First-principles data

PBEsol predicts that lithium aluminum disulfide (P3m1, trigonal) has an electron band mass of 0.26 m_e. EAM (force field) gives Co3Ni4Cu (P3m1) (remark: without LO-TO splitting) a highest phonon wavenumber at q = 0 (without LO–TO splitting) of 310 1/cm. HSE06@PBE gives K2SeBr6 (Fm-3m) (+2% uniaxial strain along [111], other dimensions held) a calculated energy gap of 2.47 eV. LDA predicts that Pb₇Bi₄Se₁₃ (C2/m, monoclinic) (+1% uniaxial strain parallel to [100]) has an electron band mass of 0.12 m_e. PBE gives In₂NSb (R3m, rhombohedral) (-1.5% uniaxial strain parallel to [112̄0]) a calculated energy gap of 0.00 eV. LDA predicts that manganese monoselenide (I4̄m2, tetragonal) (+1% (110) biaxial strain) has a strain along the (110) plane normal of -1.537 %. PBE predicts that normal spinel magnesium gallium oxide (under biaxial strain of +2% in the (001) plane, other dimensions fixed) has an electron band mass of 0.27 m_e. LAK gives elemental iron (Fm3̄m, cubic) (remark: doubtful) a mean atomic volume of 10.4 Å^3/atom. Measurements on Fe (Im-3m) find a volume of 11.77 Å³/atom (300 K, diffraction). r2SCAN gives NbSi₅C₆ (P3m1, trigonal) a mean atomic volume of 11.0 Å^3/atom. PBEsol gives silicon(IV) oxide (Ima2, orthorhombic) (under biaxial strain of +1.6% in the (001) plane, other dimensions fixed) an electron band mass of 0.61 m_e. Experiment gives SiO2 (amorphous) an electron mass of 0.5 m_e (film, tunnelling effective mass, thermally grown thin oxide, Fowler-Nordheim tunnelling). PBEsol predicts that Ag₂Mn₂AsSb (P4mm, tetragonal) has an E_f of 0.16 eV atom⁻¹. PBE gives CsRbSnI₆ (F4̄3m, cubic) (remark: doubtful: the gap is so narrow that the bands may be inverted) an electron band mass of 0.23 m_e.